According to DFT (PBEsol), LiMgP (lithium magnesium phosphide) (P4/nmm, no. 129) has an atomic volume of 15.7 Å^3/atom.

According to PBE+U, EuPd₂Bi₂ intermetallic (P4/nmm, no. 129) has a cell parameter a of 4.883 Å and a c-axis length of 10.91 Å.

According to r2SCAN meta-GGA, aluminum antimonide (under uniaxial strain of -1.6% in the [110] direction) (remark: without LO-TO splitting) has a highest optical phonon frequency at Γ of 318 cm⁻¹. As measured, unstrained AlSb (F-43m) has a highest zone-centre phonon of 319 cm⁻¹ (infrared reststrahlen reflectivity).

According to DFT (PBE), PbSnHf2O6 (P4/mmm) (remark: doubtful) has a harmonic mean of the directional hole effective masses of 0.433 m_0.

According to DFT-LDA, Mg₂PtCd intermetallic (P6₃/mmc, no. 194) has an atomic volume of 18.5 Å^3/atom.

At the GLLB-SC level, AlBN₂ (P3m1, no. 156) ((0001) plane strained biaxially by -3%) shows a calculated lowest direct bandgap of 6.510 eV.

According to PBE+U, NaV₆CuO₁₂ (sodium vanadium copper oxide) (P2, no. 3) has a max. atomic spin moment ms of 1.860 μ_B.

At the DFT (PBE) level, SnGeSi (Imm2) (+1.6% biaxial strain in the (100) plane) shows an atomic volume of 27.1 Å^3/atom.